DFT results

[HSE06] titanium dioxide (TiO2) in Pnma, (010) face, film thickness 5.6 Å: calculated min. direct gap = 5.113 eV [experimental value: bulk TiO2 (anatase, I41/amd): smallest direct gap = 3.98 eV (experiment quoted from earlier work)]
[HSE06@PBE] ordered Ge0.5Si0.5O2 in C2221: calculated min. direct gap = 5.943 eV
[HSE06@PBE] silver sulfide (Ag2S) in Cmcm, (010) face, film thickness 13.9 Å: calculated min. direct gap = 2.442 eV [experimental value: bulk Ag2S (P21/c): band gap = 1.0 eV (diffuse reflectance spectroscopy)]
[HSE06@PBE] BaNCSCl in P21/m, (010) face, film thickness 11.4 Å: calculated min. direct gap = 5.228 eV